Benchmark for C7H8Cl3N4ORe (P-1)

Volume: calculated: r2SCAN+rVV10 11.81 Å³/atom | expt.: 12.35 Å³/atom (293 K, diffraction)